1. (010)-oriented monoclinic MoZr2HfC4 surface [Cm], 6.5-Å-thick slab: GGA-PBE work function Φ 3.59 eV
2. B2 RuAl [Pm-3m], (110) surface, 16.8 Å film: r2SCAN meta-GGA DOS within ~0.2 eV of E_F 0.828 states/eV per atom
3. monoclinic CrAgP2Se6 [C2], 2D sheet, 2-layer: r2SCAN meta-GGA electron affinity (EA) 4.61 eV
4. ZrS2 [P21/c], (010) surface, 6.3 Å film: GGA-PBEsol VBM depth below vacuum 4.40 eV [observed: ZrS2 (P-3m1): ionisation energy 6.9 eV (single crystal, (001) face, photoemission threshold)]
5. monoclinic AlSc2Y2N5 [Cm]: GGA-PBE (remark: doubtful: it includes the strain energy of another functional's geometry) heat of formation -1.74 eV per atom
6. trigonal InCuSSe [P3m1]: DFT-LDA DOS within ~0.4 eV of E_F 0.225 states/eV per atom
7. elemental ruthenium, slab model of the (10-10) surface, ca. 12 Å thick, outermost ruthenium exchanged for cobalt: AM05 magnetic moment 0.32 Bohr magnetons per atom
8. CoNi [R-3m], (10-10) surface, 3.5 Å film: GGA-PBEsol work function Φ 4.78 eV
9. MgZnO2, (110) film, about 8 Å thick ({100} on the underlying cubic axes), with Sn for the outermost Zn: GGA-PBEsol electron affinity (EA) 2.80 eV
10. trigonal ZnCdMg2S4 [P3m1]: GGA-PBE directional harmonic mean hole mass ⟨1/m_h*⟩⁻¹ 0.592 m0, G_Hill 20.42 GPa, Hill Young's modulus E_H 54.79 GPa, elastic constant C11 86.33 GPa, elastic constant C12 46.07 GPa
11. AgP2BiSe6, neutral P-on-Se antisite (3-fold site) in a sheet, 30-atom cell, from the pure elements: PET-OMat-S (machine-learned potential) defect formation enthalpy ΔH_f 1.05 eV
12. (11-20)-oriented rhombohedral BiAgAsI surface [R3m], 10.4-Å-thick slab: GGA-PBE (remark: doubtful: the cells may differ in a second way, such as a distortion that only some of them made, so their differences needn't come from the stated change) average nearest-neighbor distance 2.722 Å, height difference between the highest and lowest nuclei in the film 11.57 Å, separation of the closest pair of atoms 2.493 Å